Computed values

We ran PBEsol on Na3Li2F5 (R-3m) (+3% uniaxial strain along [0001]) and found that its atomic volume is 11 A^3/atom.
We ran GFN1-xTB (tight binding) on PtSSe (Cm) (P3m1 site ordering) (remark: doubtful: it relaxed to a cell whose proportions differ from the given one's by over 8%) and found that its atomic volume is 18 A^3/atom.
When RhCuAl₂ (P4mm) is calculated with BLYP, the atomic volume is 15 A^3/atom.
We ran PET-MAD-S 1.6 (machine-learned potential) on Ti₄C₃N (Pm3̄m) (in the unit cell of Hf₄C₃N) and found that its K0 is 120 GPa.
When η-AuSn₄ (Ccce) (+1% (001) biaxial strain) is calculated with PBEsol+D3(BJ), the DOS within ~0.2 eV of EF is 0.467 states/eV per atom.
We ran PBE on Rb₄SeS₄ (P4̄3m) (remark: doubtful) and found that its mh* (harmonic average over directions) is 6.748 m0.
We ran PBEsol on rock-salt SnAs and found that its formation enthalpy is -0.1 eV atom⁻¹.
When CdI2-type VTe₂ is calculated with LDA, the atomic volume is 24 A^3/atom. In experiments on VTe2 (C2/m), the volume is 24.47 Å³/atom (diffraction).
We ran PBEsol on ordered Ta₁.₅Nb₁.₅VN₄ (P3m1) (-2.4% (0001) biaxial strain) and found that its lattice strain perpendicular to the (0001) planes is 0.926 %.
When ZnZrH₆ (R3̄m) is calculated with rSCAN (remark: doubtful), the DOS within ~0.2 eV of EF is 0.032 states/eV per atom.
When NiCu (Pm3̄m) is calculated with LAK (remark: doubtful: it includes the strain energy of another functional's geometry), the E − E(CuPt-type) is 57.72 meV/atom.
When MnCoB₂ (P2₁/m) is calculated with PBEsol (remark: not the ground state), the atomic volume is 8 A^3/atom.
We ran WC on HfTa₂Nb₂C₅ (R3̄m) (-1.5% (0001) biaxial strain) and found that its DOS within ~0.2 eV of EF is 0.283 states/eV per atom.
We ran PBEsol on Ti2PdNiSi4 (Pm) (at 3 GPa) and found that its first-shell Si bond distance (max.) is 2.876 Å and its volume change is -1.891 %.
We ran r²SCAN on K₂CoF₅ (C2/m) and found that its maximum site-projected spin moment is 3.200 Bohr magnetons.
When W4Mo3N7 (P3m1) is calculated with PET-OMat-S (machine-learned potential) (remark: without LO-TO splitting), the ω_max(Γ) is 525 cm^-1.
When Ni₂AlGe (Fm3̄m) is calculated with PW91, the formation enthalpy is -0.4 eV atom⁻¹.
We ran GW (G0W0@PBE) on ordered Hf₀.₅Zr₀.₅O₂ (Cmmm) and found that its theoretical bandgap energy is 5.3 eV.
When ordered Ga₀.₂₅Al₀.₇₅N (P4̄m2) (-1.2% (110) biaxial strain) is calculated with PBEsol, the CBM effective mass is 0.37 m0.
When BaTiO₃ (C222₁) (+2.4% (001) biaxial strain, out-of-plane dimension fixed) is calculated with PBEsol (remark: doubtful), the E(ε) − E(0) is 12.76 meV/atom.
When Li₂PdIn (F4̄3m) (under uniaxial strain of -1% in the [111] direction) is calculated with PBEsol (remark: doubtful: it includes the strain energy of another functional's geometry), the E(ε) − E(0) is -0.981 meV/atom.
When BaLaGaO₄ (I4mm) is calculated with GW (G0W0@PBE), the theoretical direct band gap is 5.043 eV.
We ran r²SCAN on Nb2CuAl (Pmmm) (-1% biaxial strain in the (001) plane) and found that its first-shell Cu bond distance (max.) is 2.806 Å and its lattice strain perpendicular to the (001) planes is 0.928 %.
We ran r²SCAN on Ta (Im3̄m) and found that its DOS within ~0.2 eV of EF is 1.266 states/eV per atom and its Fermi velocity averaged over the Fermi surface is 6.123 10⁵ m/s.